Be(NO3)2 [I-42d]; optB86b-vdW; formation energy -0.85 eV per atom
InSnSeCl [Pmn21]; HSE06; calculated band gap 1.11 eV
NaPdH3 [Pm-3m]; r²SCAN; intrinsic coherence length ξ0 from r²SCAN 5052 nm; clean-limit London penetration depth (r2SCAN) 33 nm; electron–phonon coupling constant times mean square phonon energy in r2SCAN 5104 meV²; α²F-weighted log-average phonon energy from r2SCAN 92.5 meV
LiCo3O5 [Cm]; r²SCAN+U (remark: without LO-TO splitting); highest phonon wavenumber at q = 0 (without LO–TO splitting) 699 cm⁻¹
ordered PtCd0.5Zn0.5 [P4/mmm]; PBEsol; electrical resistivity of a square nanowire 8 nm wide at 300 K 13.7 uOhm cm
CdInCl3 [Pnma]; HSE06+D3; formation energy -1.18 eV per atom
Li4ZnP2 [R-3m]; a learned potential, quasi-harmonic to first order, on a structure that the potential relaxed and DFT didn't; average linear thermal expansion coefficient at 300 K (machine-learning potential) 26.2 ×10⁻⁶ K⁻¹; mean Grüneisen constant at 300 K using a machine-learned force field 1.65; MLIP-predicted isochoric thermal pressure coefficient at 300 K 4.05 MPa/K; linear thermal expansion coefficient along the a axis at 300 K from a machine-learning potential 26.3 ×10⁻⁶ K⁻¹; αb (300 K, MLIP) 26.3 ×10⁻⁶ K⁻¹; MLIP-predicted c-axis CTE at 300 K 26.0 ×10⁻⁶ K⁻¹
Li2V8Au3H7 [Cmme]; PBEsol; formation energy -0.26 eV per atom
Sc3ZrMo4C8 [P-3m1]; PBEsol; cell volume per atom 10.9 Å^3/atom
perovskite KTaO3; HSE06; cell volume per atom 12.7 Å^3/atom; vs expt.: volume 12.69 Å³/atom (298 K, diffraction)
Hf2Nb3 [I4/mmm], wavelength: 633, thickness: 10; PBE, from the optical spectrum; free-carrier plasma energy 5.95 eV
HfBF [P-3m1], wavelength: 633, thickness: 10; PBEsol; chroma in the L*a*b* color space 15; solar absorptance of a flat surface 51 %; visible light transmission (VLT) at 10 nm film thickness 60 %; bandwidth of hyperbolic dispersion 0.79 eV; reflectance contrast between polarisations at 633 nm 12 points